Relaxed structures from a DFT study of interstitial Zn in MgAl2O4 (Fd-3m)

They can include metastable forms and reference structures, such as a clean host or a free molecule. Learned potentials proposed many of the starting structures, and made any amorphous part.

A periodic cell (Al24Mg12O48Zn), relaxed in r2SCAN with forces of up to 0.12 eV/Å left:
85
Lattice="-8.0847 -4.0424 4.0424 -4.0424 4.0424 8.0847 -4.0424 8.0847 -4.0424" pbc="T T T"
Al -3.939 6.052 -2.035
O -5.934 6.245 -2.045
Al -6.386 6.332 -0.321
O -10.055 3.89 -0.166
O -5.928 8.052 -0.192
Al -2.011 2.021 -0.069
Al -8.197 3.906 0.038
O -3.93 1.913 0.114
O -8.059 5.904 0.123
O -6.421 3.59 0.381
Zn -5.026 5.096 0.873
Mg -7.085 1.071 0.96
Mg -11.087 5.05 0.975
Mg -7.092 9.067 1.01
O -10.147 1.82 1.737
O -3.884 0.097 1.92
Al -1.935 0.087 1.913
O -2.101 1.941 1.852
Al -4.031 2.013 2.015
O -8.289 4.056 1.983
Al -10.143 8.046 2.045
O -8.151 -0.138 2.075
O -12.205 3.948 2.09
O -4.027 3.934 2.104
Al -8.192 5.994 2.119
O -8.216 7.919 2.114
Al -6.512 3.783 2.246
O -10.061 6.178 2.16
O -5.957 2.003 2.261
O -6.399 5.669 2.368
Mg -5.119 -0.992 2.984
Mg -5.097 7.002 3.002
Mg -9.396 2.886 3.147
O -9.937 -0.165 3.836
O -11.47 2.266 3.771
O -8.169 -1.937 3.886
O -4.107 2.117 3.92
O -10.038 7.987 3.932
Al -8.061 -0.03 3.995
O -5.969 3.793 4.015
Al -12.015 4.021 4.03
Al -4.033 4.027 4.026
O -8.297 6.207 4.015
Al -8.122 8.067 4.047
Al -6.026 1.932 4.116
Al -10.14 6.101 4.105
O -6.236 8.116 4.078
O -7.997 9.964 4.112
O -6.176 0.062 4.189
O -8.001 1.885 4.158
O -10.134 4.283 4.232
O -12.027 5.945 4.167
Mg -7.09 5.063 4.995
Mg -11.144 9.082 5.04
Mg -10.744 0.967 5.077
O -8.02 0.109 5.942
O -12.036 4.101 5.932
O -3.931 4.138 5.917
O -6.167 1.861 5.98
O -10.274 5.981 6.015
Al -6.041 8.049 5.975
O -7.995 8.192 5.961
Al -8.059 2.042 6.078
Al -10.088 4.085 6.092
Al -12.164 6.023 6.055
O -14.072 6.164 6.106
O -5.94 6.153 6.113
O -9.935 2.188 6.224
O -8.158 3.954 6.188
O -12.241 7.964 6.195
Mg -9.087 -1.041 7.085
Mg -5.046 3.03 7.052
Mg -9.141 7.081 7.113
O -12.361 6.054 7.903
O -8.173 2.151 7.99
O -9.977 3.953 7.997
Al -14.198 5.989 7.995
Al -10.092 2.034 8.087
Al -8.071 4.052 8.076
O -6.154 4.183 8.14
O -10.192 0.115 8.175
O -12.007 1.885 8.161
O -10.211 1.892 9.971
Al -10.112 -0.017 10.075
Al -12.119 2.005 10.065

A periodic cell (Al24Mg12O48Zn, charge -2), relaxed in r2SCAN with forces of up to 0.12 eV/Å left:
85
Lattice="-8.0847 -4.0424 4.0424 -4.0424 4.0424 8.0847 -4.0424 8.0847 -4.0424" pbc="T T T"
O -5.678 6.407 -2.348
Al -3.874 6.117 -2.112
Al -6.621 6.233 -0.731
O -5.922 7.978 -0.29
O -10.037 3.858 -0.179
Al -2.039 2.076 -0.076
Al -8.161 3.94 0.023
O -3.953 1.958 0.093
O -8.232 5.886 0.348
O -6.434 3.491 0.471
Zn -5.247 5.266 0.773
Mg -10.971 5.128 0.932
Mg -7.066 1.116 0.967
Mg -7.067 8.948 0.98
O -10.087 1.824 1.704
O -2.104 1.984 1.84
Al -1.843 0.145 1.852
O -3.883 0.151 1.876
Al -4.043 2.014 2.03
O -8.138 -0.124 2.091
O -8.25 4.009 2.068
O -12.108 4.092 2.055
Al -10.13 8.04 2.098
O -4.126 3.87 2.18
Al -8.194 5.957 2.18
O -8.215 7.912 2.168
O -5.952 1.947 2.328
Al -6.436 3.76 2.288
O -10.076 6.193 2.259
O -6.399 5.643 2.419
Mg -5.07 -1.037 2.974
Mg -5.068 6.96 2.975
Mg -9.401 2.873 3.176
O -11.433 2.336 3.666
O -8.171 -1.912 3.892
O -9.947 -0.113 3.864
Al -8.061 -0.019 4.023
O -4.099 2.066 3.973
Al -12.021 4.032 3.98
O -10.036 8.011 3.994
O -7.9 9.946 4.046
O -5.966 3.76 4.086
Al -4.046 3.992 4.054
O -8.29 6.213 4.068
Al -8.098 8.07 4.061
O -6.191 8.082 4.075
O -6.163 0.028 4.221
O -7.99 1.871 4.192
Al -6.009 1.898 4.161
O -12.035 5.932 4.172
Al -10.14 6.118 4.152
O -10.117 4.297 4.26
Mg -7.083 5.058 5.019
Mg -10.969 0.995 5.05
Mg -11.154 9.129 5.147
O -12.038 4.092 5.91
O -3.94 4.125 5.946
O -8.001 0.097 5.969
O -6.17 1.848 6.019
Al -12.177 6 6.042
O -10.271 5.987 6.043
Al -14.165 8.023 6.028
O -7.948 8.222 5.95
Al -8.079 2.018 6.091
Al -10.099 4.078 6.092
O -14.093 6.093 6.081
O -5.934 6.184 6.117
O -12.314 7.854 6.121
O -9.969 2.148 6.205
O -8.176 3.941 6.191
Mg -9.082 -1.035 7.096
Mg -5.048 3.009 7.11
Mg -9.176 7.196 7.127
O -12.346 6.03 7.877
O -8.19 2.146 7.981
O -9.996 3.943 7.993
Al -14.154 5.958 7.96
Al -10.1 2.017 8.089
Al -8.076 4.073 8.071
O -6.163 4.266 8.079
O -10.218 0.096 8.175
O -12.011 1.87 8.183
O -10.231 1.877 9.976
Al -14.106 4.028 10.012
Al -12.116 2.008 10.077

A periodic cell (Al24Mg12O48Zn), relaxed in r2SCAN with forces of up to 0.12 eV/Å left:
85
Lattice="-8.0847 -4.0424 4.0424 -4.0424 4.0424 8.0847 -4.0424 8.0847 -4.0424" pbc="T T T"
Al -4.016 6.089 -1.935
Al -6.055 8.1 -1.943
O -5.937 6.202 -1.838
O -9.995 3.937 -0.101
Al -8.087 4.047 0.011
Al -6.048 6.034 0.031
O -4.132 6.202 -0.043
Al -2.02 2.074 0.146
O -6.183 4.144 0.112
O -7.975 5.952 0.121
O -5.948 7.993 0.051
O -3.903 1.919 0.206
Mg -7.197 9.258 0.895
Mg -7.099 0.901 0.96
Mg -11.085 5.049 1.073
O -7.997 4.15 1.9
O -6.164 5.961 1.925
O -3.898 0.093 1.973
O -10.193 1.946 1.995
O -2.131 1.915 2.027
Al -4.08 2.015 2.026
Al -6.096 3.98 2.019
Al -10.049 8.082 2.038
Al -10.103 0.012 2.137
O -5.976 2.043 2.055
O -4.212 3.918 2.132
Al -8.072 6.027 2.053
O -8.207 -0.148 2.181
O -12.229 3.966 2.212
O -9.937 6.196 2.162
O -8.027 7.991 2.169
Mg -5.885 7.864 2.368
Mg -5.072 -1.063 2.996
Mg -9.02 3.025 3.12
O -4.235 2.164 3.876
O -6.127 3.755 3.854
O -8.177 -1.923 4.019
Al -6.09 1.947 3.966
O -8.152 6.198 3.969
O -9.933 8 3.956
O -9.953 -0.057 4.082
Al -8.063 -0.023 4.1
O -7.907 1.831 4.136
Al -4.186 4.028 4.094
Al -12.07 4.072 4.077
Al -10.05 6.087 4.078
O -6.114 0.058 4.175
O -10.168 4.191 4.182
O -11.966 5.994 4.177
Al -8.07 8.103 4.159
O -6.18 8.246 4.238
O -7.968 10.022 4.247
O -4.873 5.66 4.555
Mg -6.813 5.168 5.008
Mg -11.057 9.091 5.109
Mg -11.068 1.068 5.18
O -7.882 0.1 6.004
O -6.064 1.877 5.952
Al -7.915 2.058 6.038
O -9.698 2.192 6.021
O -3.903 4.038 6.047
O -12.056 4.222 5.965
O -10.173 5.975 5.983
O -7.98 8.239 6.044
Al -9.912 4.069 6.059
Al -12.079 6.101 6.088
O -7.995 3.997 6.179
O -14.04 6.059 6.209
O -12.266 7.982 6.169
O -6.099 6.261 6.449
Mg -9.058 -0.97 7.105
Mg -9.038 7.05 7.145
Zn -12.084 2.436 7.155
Mg -5.065 3.016 7.166
O -9.837 3.988 7.944
Al -9.939 2.011 8.021
O -8.078 2.135 7.993
O -12.233 6.186 7.99
Al -7.981 4.077 8.097
O -10.26 0.092 8.212
Al -14.141 6.097 8.184
O -6.117 4.172 8.3
O -10.295 1.912 9.932
Al -10.143 -0.005 10.114
Al -12.247 1.974 10.207

A periodic cell (Al24Mg12O48Zn), relaxed in r2SCAN with forces of up to 0.13 eV/Å left:
85
Lattice="-8.0847 -4.0424 4.0424 -4.0424 4.0424 8.0847 -4.0424 8.0847 -4.0424" pbc="T T T"
Al -4.109 6.016 -2.087
O -6.008 6.087 -2.057
O -4.275 6.062 -0.29
O -6.138 7.77 -0.243
Al -6.131 5.962 -0.139
Al -1.995 2.048 0.002
O -9.981 4.008 0.02
O -3.91 1.943 0.099
Al -8.105 4.052 0.064
O -6.176 4.083 0.088
O -7.954 5.892 0.083
Mg -7.033 1.028 1.026
Mg -6.807 9.173 0.965
Mg -11.12 5.134 1.115
O -3.939 0.149 1.862
O -2.086 1.953 1.933
O -7.912 4.142 1.934
O -6.105 5.909 1.865
Al -2.052 -0.069 1.977
O -10.237 1.922 1.959
Al -4.006 2.028 2.031
Al -6.024 4.046 2.009
Al -7.965 6.102 1.974
O -9.781 6.232 1.995
Al -9.978 8.117 1.977
Al -10.114 0.045 2.069
O -5.881 2.172 2.121
O -12.293 3.904 2.129
O -8.033 8.024 2.095
O -8.193 -0.044 2.165
O -3.99 3.977 2.151
Mg -9.073 3.054 3.022
Mg -4.962 -0.984 3.064
Mg -5.076 7.023 3.087
Zn -12.317 6.347 3.225
O -4.08 2.164 3.941
O -5.877 3.976 3.922
Al -10.007 6.074 3.918
O -8.116 6.171 3.914
O -9.866 8.006 3.871
O -8.171 -1.845 3.951
Al -8.01 0.074 4.03
Al -5.981 2.062 4.042
Al -8.002 8.098 4.002
O -9.989 -0.032 4.09
O -6.099 0.172 4.12
O -7.892 1.988 4.128
Al -12.234 3.847 4.092
Al -4.002 4.069 4.109
O -10.24 4.173 4.096
O -6.12 8.226 4.178
O -7.974 9.996 4.186
O -12.854 5.366 4.795
Mg -11.151 8.992 4.932
Mg -7.009 5.074 5.062
Mg -11.353 1.434 5.152
O -7.888 0.202 5.902
O -6.089 1.97 5.942
O -11.823 3.425 5.866
O -10.367 5.913 5.903
O -7.958 8.149 5.926
Al -10.11 4.005 6.016
O -3.938 4.24 6.001
Al -7.967 2.075 6.056
O -8.202 3.97 6.138
O -9.83 1.949 6.215
Al -12.224 6.208 6.171
O -5.937 6.242 6.208
O -12.266 8.018 6.207
Mg -9.835 -0.131 6.271
O -14.215 6.349 6.39
Mg -9.112 7.032 7.014
Mg -4.985 3.049 7.102
O -9.99 3.948 7.932
O -8.138 2.195 7.975
O -12.252 6.166 8.006
Al -10.053 2.06 8.143
Al -8.067 4.081 8.063
O -10.183 0.15 8.227
O -6.155 4.194 8.169
Al -14.187 6.124 8.171
O -11.978 1.942 8.252
O -10.184 1.977 10.036
Al -12.104 2.082 10.141
Al -10.135 0.076 10.195

A periodic cell (Al52Mg26O104Zn), relaxed in r2SCAN:
183
Lattice="12.1271 4.0424 0 4.0424 0 12.1271 0 -12.1271 4.0424" pbc="T T T"
Mg 9.141 1.066 0.96
O 1.902 -2.142 1.901
O 4.177 0.113 1.914
Al 6.146 0.117 1.906
O 12.204 0.106 1.905
Al 1.983 -4.054 2.017
Al 8.223 -1.991 2.001
O 6.193 -1.811 1.983
Al 12.122 2.021 2.018
O 8.016 -0.047 2.07
O 10.231 2.161 2.131
O 3.925 -4.158 2.163
Mg 7.039 -5.048 3.05
Mg 2.959 -0.984 3.001
Mg 11.016 -1.025 3.037
Al 5.747 -1.715 3.709
O 8.709 -1.736 3.762
O 6.201 0.009 3.84
O 6.158 -8.153 3.92
O 3.792 -6.053 3.907
O 12.032 -5.99 3.909
O 2.07 -4.176 3.919
O 10.271 -4.221 3.865
O 12.056 2.183 3.931
Al 8.078 -8.063 4.039
Al 1.943 -6.095 4.015
Al 10.117 -6.091 4.014
Al 12.139 -4.088 4.017
Al 8.23 0.021 4.01
O 1.87 -8.005 4.148
O 9.996 -7.981 4.139
Al 3.95 -4.152 4.082
Al 10.148 2.079 4.066
O 4.13 -10.205 4.151
O 8.201 -6.165 4.153
O 4.078 -2.159 4.167
O 12.175 -2.154 4.156
O 1.918 0.131 4.157
O 10.139 0.255 4.2
O 8.233 1.93 4.152
O 5.728 -4.481 4.405
Zn 7.11 -2.949 4.91
Mg 1.018 -11.116 5.042
Mg 5.047 -7.014 5.033
Mg 9.475 -3.013 5.036
Mg 5.048 1.035 5.058
Mg 13.122 1.015 5.055
O 5.951 -10.156 5.911
O 1.871 -6.204 5.946
O 10.019 -6.175 5.934
O 8.213 0.098 5.934
O 8.208 -7.967 5.952
O 3.9 -3.997 6.022
O 12.195 -3.941 5.951
O 9.999 1.958 6
Al 4.038 -10.086 6.056
Al 2.004 -8.096 6.058
Al 10.12 -8.073 6.052
Al 8.107 -6.064 6.062
O 8.105 -4.127 6.148
Al 12.142 -2.009 6.097
Al 10.143 0.052 6.09
Al 8.097 2.016 6.064
O 2.127 -9.997 6.174
O 3.926 -8.18 6.164
O 12.032 -8.181 6.167
Al 3.964 -2.063 6.157
O 2.088 -1.889 6.19
O 10.278 -1.851 6.249
O 3.948 -0.143 6.169
O 12.05 -0.089 6.221
O 6.183 -6.06 6.309
Al 5.685 -4.27 6.287
O 5.756 -2.377 6.437
Mg 7.096 -9.095 7.069
Mg 11.108 -5.068 7.092
Mg 7.056 -1.039 7.066
Mg 2.888 -5.145 7.18
O 3.931 -9.992 7.967
O 2.124 -8.186 7.972
O 10.236 -8.166 7.972
O 8.043 -5.95 7.976
O 12.045 -1.898 8.017
O 10.227 -0.088 8.007
Al 2.021 -10.094 8.088
Al 4.045 -8.09 8.08
Al 12.142 -8.06 8.08
O 6.177 -4.28 8.073
Al 8.103 -4.04 8.088
Al 10.118 -2.001 8.121
O 3.826 -1.894 8.058
Al 4.034 -0.007 8.094
Al 12.12 0.017 8.124
Al 14.1 2.051 8.12
O 5.968 -8.026 8.233
O 4.168 -6.195 8.2
Al 6.132 -6.155 8.166
O 12.245 -6.16 8.201
O 10.015 -3.917 8.208
O 8.201 -2.135 8.2
O 5.956 0.094 8.194
O 14.007 0.136 8.234
O 12.216 1.936 8.224
Mg 9.113 -7.086 9.117
Mg 13.13 -3.057 9.119
Mg 5.062 -3.008 9.057
Mg 9.091 1.022 9.107
O 4.15 -7.992 9.993
O 12.234 -7.956 9.996
O 5.972 -6.223 10.025
O 14.043 -6.17 9.991
O 8.201 -3.931 10.002
O 9.998 -2.125 10.017
O 4.163 0.104 9.994
O 12.221 0.131 10.025
O 14.005 1.935 10.028
Al 6.057 -8.124 10.134
Al 14.141 -8.075 10.111
Al 4.057 -6.06 10.089
Al 12.124 -6.058 10.116
Al 10.107 -4.041 10.111
Al 8.085 -2.02 10.106
Al 6.07 -0.009 10.101
Al 14.146 0.022 10.113
Al 12.11 2.043 10.124
O 6.185 -10.021 10.225
O 7.972 -8.202 10.22
O 10.212 -5.947 10.221
O 12.008 -4.157 10.223
O 3.942 -4.138 10.194
O 6.177 -1.915 10.211
O 14.268 -1.907 10.179
O 7.976 -0.112 10.215
O 10.199 2.168 10.208
Mg 3.047 -9.123 11.109
Mg 11.127 -9.061 11.139
Mg 7.063 -5.049 11.111
Mg 11.122 -1.007 11.134
Mg 15.168 3.037 11.107
O 7.977 -10.004 12.017
O 6.169 -8.219 12.024
O 14.239 -8.161 12.008
O 3.958 -5.954 11.961
O 12 -5.95 12.022
O 10.213 -4.148 12.019
O 7.973 -1.908 12.016
O 6.177 -0.117 12.02
O 14.27 -0.108 11.993
O 11.996 2.165 12.019
Al 6.076 -10.129 12.133
Al 8.078 -8.089 12.123
Al 10.091 -6.054 12.129
Al 4.042 -4.044 12.114
Al 12.126 -4.041 12.13
Al 6.057 -2.025 12.118
Al 14.181 -2.044 12.065
Al 8.081 0.007 12.118
O 4.167 -10.237 12.224
O 9.986 -7.956 12.236
O 8.176 -6.167 12.232
O 14.031 -3.977 12.187
O 5.952 -3.929 12.236
O 4.151 -2.129 12.23
O 12.269 -2.133 12.216
O 9.992 0.172 12.183
Mg 5.032 -7.079 13.105
Mg 13.122 -7.064 13.134
Mg 9.075 -3.051 13.112
O 14.169 -2.18 13.891
O 5.969 -10.235 14.035
O 8.18 -7.978 14.022
O 9.969 -6.157 14.033
O 12.249 -3.916 14.041
Al 4.057 -10.127 14.133
Al 10.097 -8.054 14.139
Al 8.046 -6.079 14.141
Al 14.183 -4.069 14.091
O 3.965 -8.235 14.225
O 6.126 -5.952 14.223
O 14.274 -5.978 14.228
O 12.002 -8.169 14.259
Mg 7.062 -9.086 15.149
Al 10.081 -10.045 16.137

A periodic cell (Al52Mg26O104Zn), relaxed in r2SCAN:
183
Lattice="12.1271 4.0424 0 4.0424 0 12.1271 0 -12.1271 4.0424" pbc="T T T"
Mg 9.1 0.932 0.983
O 9.916 -2.117 1.848
O 1.956 -2.118 1.916
O 12.29 0.106 1.897
O 4.127 0.154 1.947
Al 2.09 -4.024 2.018
Al 12.165 2.008 2.01
O 3.997 -4.136 2.128
Al 7.963 -2.081 2.111
Al 6.044 0.005 2.089
O 10.242 2.093 2.103
O 7.944 -0.138 2.152
O 5.985 -1.826 2.371
Mg 11.105 -1.014 2.977
Mg 7.032 -5.108 3.089
Mg 3.075 -1.029 3.06
O 6.174 -8.216 3.935
O 3.951 -5.955 3.937
O 12.052 -5.946 3.929
O 2.159 -4.147 3.932
O 10.245 -4.147 3.942
O 12.043 2.114 3.922
Al 10.133 -6.069 4.037
Al 2.034 -6.047 4.042
Al 12.136 -4.025 4.041
O 7.962 -1.909 3.989
O 6.199 -0.044 4.029
Al 10.135 2.001 4.019
Al 6.066 -10.089 4.115
Al 8.108 -8.103 4.053
O 10.022 -7.989 4.139
Al 4.065 -4.033 4.052
O 12.233 -2.104 4.145
Al 8.089 -0.001 4.053
O 8.229 1.908 4.14
O 4.148 -10.189 4.182
O 1.91 -7.954 4.158
O 8.219 -6.206 4.153
O 5.957 -3.927 4.195
Al 6.025 -1.979 4.15
O 1.937 0.11 4.155
O 10.009 0.097 4.151
O 4.12 -2.13 4.251
Mg 1.032 -11.118 5.054
Mg 5.058 -7.076 5.064
Mg 9.12 -3.031 5.056
Mg 5.016 1.038 5.072
Mg 13.164 1.008 5.054
O 10.03 -6.19 5.941
O 5.948 -10.202 5.992
Al 10.134 -8.114 6.045
O 8.224 -7.994 5.952
O 1.915 -6.152 5.956
Al 8.123 -6.073 6.049
O 4.165 -3.951 5.99
O 12.235 -3.912 5.955
O 5.954 -2.136 6.016
O 8.222 0.126 5.978
O 10.005 1.907 5.958
Al 4.03 -10.081 6.088
Al 2.015 -8.066 6.079
O 6.221 -5.968 6.147
Al 6.077 -4.058 6.073
Al 4.033 -2.04 6.111
Al 12.141 -2.009 6.064
Al 2.037 0.003 6.068
Al 10.113 0.011 6.062
O 2.119 -9.974 6.18
O 3.926 -8.18 6.178
O 12.045 -8.211 6.163
O 8.008 -4.158 6.163
O 2.131 -1.909 6.199
O 10.225 -1.886 6.193
O 3.937 -0.107 6.199
O 12.01 -0.087 6.19
Mg 7.102 -9.106 7.075
Mg 3.049 -5.07 7.108
Mg 11.142 -5.066 7.071
Mg 7.098 -1.003 7.078
O 10.244 -8.227 7.949
O 8.017 -5.964 7.946
O 3.92 -9.973 7.984
O 2.128 -8.172 7.987
Al 6.123 -6.081 8.05
O 6.219 -4.162 7.962
O 3.945 -1.899 8.002
O 12.039 -1.896 7.975
Al 2.022 -10.093 8.092
Al 4.055 -8.067 8.085
Al 12.156 -8.098 8.074
O 4.254 -6.173 8.14
Al 8.112 -4.051 8.061
Al 10.138 -2.055 8.079
O 10.217 -0.093 8.081
Al 4.046 0.008 8.094
Al 12.167 0.021 8.07
Al 14.158 2.045 8.092
O 5.987 -7.985 8.178
O 12.253 -6.189 8.188
O 10.019 -3.945 8.193
O 8.226 -2.131 8.191
O 5.984 0.129 8.197
O 14.057 0.139 8.194
O 12.254 1.94 8.191
Mg 8.987 1.179 8.929
Mg 9.102 -7.121 9.044
Mg 5.139 -2.994 9.065
Mg 13.165 -3.008 9.169
O 4.19 -7.963 9.983
O 12.264 -7.994 9.984
O 6.031 -6.172 9.971
O 14.044 -6.171 10.004
O 8.207 -3.936 9.962
O 10.034 -2.125 9.995
O 14.511 -1.867 10.026
O 4.187 0.119 9.999
O 12.19 0.178 9.962
O 14.062 1.918 9.997
Al 8.073 -10.089 10.057
Al 6.077 -8.085 10.079
Al 12.128 -6.095 10.106
Al 4.176 -6.025 10.053
Al 10.1 -4.121 10.107
Al 8.111 -2.052 10.108
Al 6.094 0.025 10.097
Al 14.26 0.007 10.085
Al 12.17 2.046 10.111
O 6.16 -9.983 10.189
O 7.974 -8.194 10.186
O 10.229 -6.058 10.164
O 11.985 -4.205 10.243
O 4.062 -4.099 10.202
O 6.245 -1.863 10.2
O 8.145 -0.077 10.205
O 10.201 2.016 10.23
Mg 10.297 -0.218 10.416
Mg 3.026 -9.065 11.112
Mg 11.14 -9.092 11.092
Mg 7.137 -5.054 11.125
Mg 15.203 3.02 11.12
Zn 12.121 -1.658 11.206
O 7.897 -9.94 11.936
O 6.149 -8.185 11.996
O 14.266 -8.183 12.035
O 11.991 -6.027 12.029
O 4.015 -5.942 11.997
O 10.05 -4.38 11.951
O 8.021 -1.888 12.016
O 6.226 -0.078 11.992
O 14.404 -0.034 11.974
O 12.024 2.124 12.027
Al 6.025 -10.081 12.091
Al 8.043 -8.083 12.114
Al 10.071 -6.171 12.096
Al 4.138 -4.008 12.106
Al 6.13 -2.008 12.139
Al 14.286 -2.017 12.056
O 4.15 -10.206 12.234
O 9.972 -8.057 12.247
O 8.164 -6.246 12.244
Al 12.006 -4.144 12.226
O 6.027 -3.914 12.232
O 13.988 -3.93 12.239
O 4.239 -2.098 12.231
Al 8.09 0.023 12.193
O 9.982 0.145 12.282
O 11.289 -2.502 12.652
Mg 9.309 -2.969 13.091
Mg 5.089 -7.061 13.15
Mg 13.143 -7.079 13.167
O 5.981 -10.205 14.023
O 8.19 -8.019 14.042
O 9.993 -6.231 14.044
Al 14.136 -4.046 14.149
Al 4.054 -10.096 14.151
O 3.938 -8.174 14.249
Al 10.085 -8.112 14.161
Al 8.106 -6.056 14.151
O 12.279 -4.06 14.16
O 11.997 -8.22 14.262
O 14.292 -5.97 14.265
O 6.205 -5.94 14.262
Mg 7.063 -9.087 15.188

A periodic cell (Al24Mg12O48Zn, charge -1, atomic moments summing to 0.6 μB), relaxed in r2SCAN with forces of up to 0.22 eV/Å left:
85
Lattice="-8.0847 -4.0424 4.0424 -4.0424 4.0424 8.0847 -4.0424 8.0847 -4.0424" pbc="T T T"
Al -3.988 6.042 -1.978
Al -6.055 8.042 -2.025
O -5.942 6.033 -1.861
Al -1.931 1.952 -0.078
O -9.952 3.941 -0.082
O -4.164 6.147 -0.068
O -5.976 7.952 -0.104
Zn -4.815 2.418 0.115
Al -8.082 4.058 0.095
Al -6.082 6.095 0.095
O -6.236 4.29 0.199
O -8.015 6.001 0.195
Mg -6.909 1.103 0.997
Mg -11.097 5.02 1.062
Mg -7.041 9.062 1.091
O -3.902 0.067 1.881
O -10.17 1.906 1.95
O -2.095 1.856 1.889
Al -10.004 -0.008 2.026
O -7.995 4.176 1.996
O -6.201 6.001 2.009
Al -8.085 6.069 2.101
Al -10.107 8.067 2.084
O -8.031 -0.051 2.16
Al -4.017 2.048 2.226
O -12.235 3.878 2.158
Al -6.082 4.069 2.196
O -10.005 6.176 2.196
O -8.207 7.986 2.217
O -6.089 2.194 2.407
O -4.207 4.061 2.375
Mg -5.033 -0.97 3.067
Mg -9.036 2.982 3.111
Mg -5.006 7.022 3.131
O -8.114 -1.936 3.945
O -9.939 -0.168 3.918
Al -10.122 5.987 4.046
O -8.199 6.167 3.99
Al -8.027 -0.036 4.052
O -4.132 2.131 4.076
Al -12.135 4 4.06
O -10.262 4.09 4.114
O -12.061 5.901 4.15
O -9.993 7.96 4.098
Al -8.026 8.069 4.09
O -6.13 0.091 4.245
O -7.993 1.808 4.209
Al -6.096 2.047 4.192
O -5.976 3.972 4.155
Al -4.061 4.08 4.183
O -6.129 8.214 4.16
O -7.917 9.988 4.182
Mg -11.197 0.839 5.043
Mg -11.21 9.216 4.982
Mg -7.138 5.136 5.319
O -10.271 5.869 5.864
O -7.962 0.037 6.005
Al -8.175 1.914 6.032
O -8.302 3.705 5.983
Al -10.126 3.952 6.033
O -12.05 4.099 5.968
O -3.848 4.159 6.035
O -5.683 6.261 6.016
O -7.928 8.202 5.971
O -6.187 1.859 6.052
Al -12.125 5.993 6.087
Al -14.087 8.081 6.095
O -10.082 1.993 6.162
O -13.999 6.182 6.204
O -12.091 7.96 6.214
Mg -9.783 7.696 6.413
Mg -9.121 -1.058 7.087
Mg -4.977 2.982 7.07
O -7.511 5.533 7.235
O -8.237 2.102 7.901
O -9.973 3.865 7.927
Al -8.019 3.962 7.958
O -12.236 6.177 8.008
Al -10.101 1.983 8.058
Al -14.105 6.059 8.127
O -10.164 0.076 8.257
O -11.92 1.918 8.257
O -6.062 3.971 8.271
O -10.101 1.892 10.018
Al -11.986 2.078 10.116

A periodic cell (Al24Mg12O48Zn, charge -1, atomic moments summing to 0.5 μB), relaxed in r2SCAN with forces of up to 0.20 eV/Å left:
85
Lattice="-8.0847 -4.0424 4.0424 -4.0424 4.0424 8.0847 -4.0424 8.0847 -4.0424" pbc="T T T"
Al -4.1 6.138 -1.725
Al -6.101 8.102 -1.616
O -6.119 6.218 -1.477
Al -2.047 2.023 -0.085
O -9.975 4.007 -0.131
O -3.949 1.927 0.123
Al -8.088 4.062 0.057
O -4.182 6.201 0.128
O -6.173 4.139 0.259
O -8.027 5.907 0.256
Al -6.128 6.079 0.285
O -6.033 8.031 0.253
Mg -7.084 1.035 0.988
Mg -11.312 4.891 1.016
Mg -7.204 9.21 1.336
O -3.871 0.094 1.913
O -2.139 1.857 1.906
O -10.324 1.968 1.909
Al -4.04 1.999 2.03
O -7.999 4.105 2.023
O -8.346 7.797 2.036
O -8.242 -0.067 2.075
Al -6.098 4.008 2.123
O -6.223 5.898 2.116
Al -8.213 5.986 2.095
O -5.954 2.105 2.161
O -4.166 3.903 2.175
O -10.139 6.049 2.155
O -12.322 4.112 2.545
Mg -4.99 -1.06 3.073
Mg -9.199 3.036 3.075
Mg -5.099 7.129 3.104
O -7.904 9.903 3.168
O -8.248 -1.902 3.871
O -10.073 -0.107 3.884
O -10.094 7.931 3.885
Al -8.212 8.179 3.924
Al -8.151 -0.024 3.99
Al -6.12 1.901 3.992
O -4.157 2.108 3.977
Al -3.956 4.072 4.005
O -8.283 6.2 3.962
O -6.247 0.024 4.078
O -8.049 1.866 4.096
O -5.933 3.868 4.088
Al -10.164 6.066 4.081
O -6.269 8.29 4.117
Al -12.177 4.117 4.311
O -10.25 4.162 4.255
O -12.007 6.011 4.291
Zn -9.05 10.949 4.451
Mg -7.153 5.106 5.036
Mg -11.101 0.97 5.131
Mg -10.972 9.242 5.076
O -6.305 1.756 5.837
O -8.08 0.043 5.89
O -3.822 4.273 5.856
O -8.06 8.3 5.929
Al -6.17 -0.123 6.02
Al -8.144 1.971 6.033
O -10.184 5.993 6.026
O -5.979 6.267 6.045
Al -6.132 8.147 5.994
O -8.232 3.905 6.105
Al -10.097 4.075 6.113
O -11.994 4.219 6.129
Al -12.066 6.177 6.141
O -13.882 6.311 6.098
O -10.013 2.145 6.179
O -12.136 8.097 6.224
Mg -5.262 3.209 6.285
Mg -9.073 -1.082 7.112
Mg -9.105 7.153 7.121
O -6.231 4.256 7.702
O -8.202 2.136 7.945
O -9.952 3.965 7.994
Al -8.047 4.03 8.031
Al -14.271 6.173 7.978
O -12.26 6.234 8.025
O -10.161 0.151 8.14
O -11.986 1.955 8.144
Al -10.076 2.057 8.074
O -10.175 1.983 9.958
Al -10.014 0.084 10.083
Al -12.114 2.085 10.054
